DFT results

PBE0@PBE predicts that GaAlPSb (space group R3m) has a calculated bandgap of 1.62 eV. LDA predicts that Co$_3$Ni$_3$Sn$_4$S$_4$ (space group Cm) has a calculated bandgap of 0.00 eV. TPSS predicts that the (001) surface plane of AlTaO$_4$ (aluminium tantalate) (space group C2/m) (18.6 Å slab) has a calculated bandgap of 3.85 eV. PBE predicts that the (11$\bar{2}$0) surface plane of InAl$_2$N$_3$ (space group P3m1) (8.1 Å slab) has a calculated bandgap of 1.04 eV. PBEsol predicts that the (10$\bar{1}$0) surface plane of wurtzite gallium(III) nitride (space group P6$_3$mc) (11.0 Å slab) has a calculated bandgap of 1.60 eV. When bulk GaN (P63mc) is measured, the band gap is 3.4 eV (bulk). HSE03 predicts that RbHg$_4$As$_3$ (space group P4/mmm) has a calculated bandgap of 0.00 eV. r²SCAN predicts that the (11$\bar{2}$0) surface plane of In$_3$Ga$_2$As$_3$Sb$_2$ (space group R3m) (8.6 Å slab) has a calculated bandgap of 1.10 eV. PBEsol gives a film with its surfaces parallel to the (110) planes of LaSe (lanthanum monoselenide) (~8 Å thick, outermost La replaced by Lu) a calculated bandgap of 0.00 eV. HSE06 predicts that GeSc$_2$Te$_4$ (space group I$\bar{4}$m2) has a calculated bandgap of 0.72 eV. PBEsol gives the (001) surface plane of bcc iron (9.8 Å slab) a calculated bandgap of 0.00 eV. In the lab, bulk Fe (Im-3m) shows a band gap of 0 eV (a metal, no gap). GLLB-SC predicts that Ga$_2$PAs (space group P3m1) has a calculated bandgap of 1.59 eV. Measurements on GaP0.5As0.5 (alloy, F-43m) find a band gap of 2.05 eV. MS2 predicts that NaLi2H3 (space group P-3m1) has a calculated bandgap of 4.36 eV. WC predicts that the (110) surface plane of zinc blende gallium(III) arsenide (8.0 Å slab) has a calculated bandgap of 1.04 eV. Measurements on bulk GaAs (F-43m) find a band gap of 1.43 eV (bulk). HSE06@PBE gives GeCSi$_6$O$_{16}$ (space group P$\bar{4}$) a calculated bandgap of 7.33 eV. PBE gives Al$_2$In$_2$PAs$_2$Sb (space group Pmm2) a calculated bandgap of 0.39 eV. HSE06@PBE predicts that the (110) surface plane of vacancy-ordered double perovskite cesium tin(IV) chloride (7.3 Å slab) has a calculated bandgap of 4.33 eV. In the lab, bulk Cs2SnCl6 (Fm-3m) shows an optical gap of 4.66 eV (diffuse reflectance). PBE predicts that the (11-20) surface of SnGe2Se2Te (space group P3m1) (8.3 Å film) has a calculated bandgap of 0.79 eV. HSE06@PBE gives the (100) surface plane of B$_3$N$_2$P (space group Imm2) (6.9 Å slab) a calculated bandgap of 2.58 eV. LDA predicts that the (11$\bar{2}$0) surface plane of Ni$_2$PAs (space group P$\bar{6}$m2) (7.0 Å slab) has a calculated bandgap of 0.00 eV. HSE06@PBE gives the (010) surface plane of aragonite-type lead carbonate (7.7 Å slab) a calculated bandgap of 5.13 eV. In the lab, bulk PbCO3 (Pnma) shows a band gap of 4.4 eV. PBEsol gives CoNiSi$_2$ (space group Pmm2) a calculated bandgap of 0.00 eV. LDA (VWN) gives rhombohedral GST124 a calculated bandgap of 0.23 eV. HSE06@PBE predicts that ZrSnGeSiO8 (space group P-1) has a calculated bandgap of 4.28 eV. HSE06@PBE predicts that a two-dimensional structure of InTe (indium monotelluride) (space group P6$_3$/mmc) (3L) has a calculated bandgap of 1.11 eV. In experiments on InTe (P63/mmc), the band gap is 2.1 eV (film, 1 layer, scanning tunnelling spectroscopy).